We ran HSEsol on ScGaO3 (#161) and found that its theoretical minimum direct energy gap is 5.213 eV. We ran WC on Cu3Au-type MnNi3 and found that its magnetic moment per atom is 1.10 μB per atom. In the lab, it shows a saturation moment per atom of 1.1 μB (Cu3Au type, 0 K, ordered). We ran SCAN on an atomically thin sheet of MnBi2Te4 and found that its electron affinity χ is 4.15 eV. We ran DFT-PBE on cesium tin(IV) iodide double perovskite (+2% [111] uniaxial strain, lateral dimensions fixed) and found that its average nearest-neighbor distance is 3.213 Å, its minimum distance from Sn to its nearest neighbors is 2.913 Å and its maximum first-shell Sn–neighbour separation r_max is 2.913 Å. When D022 VNi3 (I4/mmm) (at 6 GPa) is calculated with DFT-PBEsol, the volumetric change is -2.330 %. When PbHfO3 (I4/m) is calculated with DFT-PBEsol, the volume is 16.6 Å3/atom. As measured, PbHfO3 (Pbam) has a volume of 13.97 Å³/atom (diffraction). When CaFeOS (#36) is calculated with MACE-MPA-0 (machine-learned potential) (remark: doubtful: it relaxed to a cell whose proportions differ from the given one's by over 8%), the volume is 18.2 Å3/atom. As measured, CaFeOS (P63mc) has a volume of 17.29 Å³/atom (293 K, diffraction). We ran MACE-MPA-0 (machine-learned potential) on HfSn2SiO8 (#65) (+3% (001) biaxial strain, out-of-plane dimension fixed) and found that its E_strain is 23.20 meV/atom and its half-trace of the in-plane stress tensor (compression negative) is 9.927 GPa. When In5AlP6 (Pm) (+1% biaxial strain in the (001) plane) is calculated with DFT-PBE, the volume is 25.8 Å3/atom. When AuCuIn (Cmcm) is calculated with PET-MAD-S 1.6 (machine-learned potential), the volume is 17.1 Å3/atom. We ran DFT-PBEsol on CoPtFe (P3m1) and found that its volume is 12.6 Å3/atom. We ran AM05 on Mg2TiSiO6 (#8) and found that its theoretical minimum direct energy gap is 3.820 eV.